First-principles data

As measured, Ru (P63/mmc) has a volume of 13.55 Å³/atom (diffraction). GGA-PBE predicts that fcc ruthenium metal has a volume of 13.8 Å³ per atom.
MACE-MPA-0 (machine-learned potential) gives NaLaSn2O6 [I-42m] a volume of 13.3 Å³ per atom.
GGA-PBE gives Fe₄Pr₃Ge₄ [I-42m] a volume of 18.7 Å³ per atom.
Experimentally, Zr (Im-3m) has a volume of 23.72 Å³/atom (diffraction). EAM (force field) gives zirconium [Ibam] (remark: doubtful: it relaxed to a cell whose proportions differ from the given one's by over 8%) a volume of 23.8 Å³ per atom.
MACE-MPA-0 (machine-learned potential) gives Sc₅InN₆ [P-6m2] a volume of 13.6 Å³ per atom.
GGA-PBE predicts that Pb₂ZrBaO₇ [Imma] has a volume of 15.3 Å³ per atom.
GGA-PBEsol gives WHfSi2O8 [Imm2] (-1% biaxial strain in the (001) plane) a volume of 9.6 Å³ per atom.
r2SCAN+D3(BJ) gives PtTiSe₄ [P2/m] (at 2 GPa) a volume of 20.8 Å³ per atom.